compound, symmetry, method, calculated band-gap energy (incl. SOC) [eV], experiment
Au6AlGe, I4/mmm, r2SCAN meta-GGA, 0.00, -
Ag3TeSe, R-3m, r2SCAN+rVV10, 0.00, -
NbPd2Au, Pmmn, r2SCAN meta-GGA, 0.00, -
Ba4AgSn, C2/c, r2SCAN meta-GGA, 0.00, -
Nb2PtAl, P4/mmm, r2SCAN meta-GGA, 0.00, -
KUAu2Sb2, P-3m1, r2SCAN+rVV10, 0.00, -
CaLa2NiPt8, R-3m, r2SCAN meta-GGA, 0.00, -
La3Au2, P4/mbm, r2SCAN meta-GGA, 0.00, -
Ba2IrAgC, P4/mmm, r2SCAN meta-GGA, 0.00, -
MgFeIr2, Fm-3m, r2SCAN meta-GGA, 0.00, -
TaS5, P21/m, HSE06 hybrid DFT, 0.00, -
AuIn5Se8, F-43m, HSE06 hybrid DFT, 0.00, -
ThTcAsN, P4/nmm, r2SCAN meta-GGA, 0.00, -
KBaBiPoO6, P21/m, HSE06 hybrid DFT, 0.00, -
Ba3Zn2Sb2As2, C2/m, HSE06 hybrid DFT, 0.00, -
Sr2Pt2Zn, C2/c, r2SCAN meta-GGA, 0.00, -
NiAu7Zn4, P-1, r2SCAN meta-GGA, 0.00, -
Sc2Bi, P4/nmm, r2SCAN meta-GGA, 0.00, -
BaPd2SbP, I4/mmm, r2SCAN meta-GGA, 0.00, -
Pd2PtSn, P4/mmm, HSE06 hybrid DFT, 0.00, -
Zr3AuZn3, Imm2, r2SCAN meta-GGA, 0.00, -
ordered Hf0.5Zr0.5AuGa, P-6m2, r2SCAN meta-GGA, 0.00, -
Ta3Cu2N, P4132, r2SCAN meta-GGA, 0.00, -
Pt4Cu3Sb, I4/mmm, HSE06 hybrid DFT, 0.00, -
CaAuBi, F-43m, HSE06 hybrid DFT, 0.00, -
Ba6IrPt2Au, R3, r2SCAN meta-GGA, 0.00, -
CaPt4Sn12, Im-3, r2SCAN meta-GGA, 0.00, -
Ta2Nb3Ru2, C2/m, r2SCAN meta-GGA, 0.00, -
Th2OsSi3, Fmmm, r2SCAN meta-GGA, 0.00, -
1T-TiTe2, -, HSE06 hybrid DFT, 0.00, "band gap 0 eV (metallic, no gap)"
KCuZrTe2Se, Cmcm, r2SCAN+rVV10, 0.00, -
La2YSb3, Immm, HSE06 hybrid DFT, 0.00, -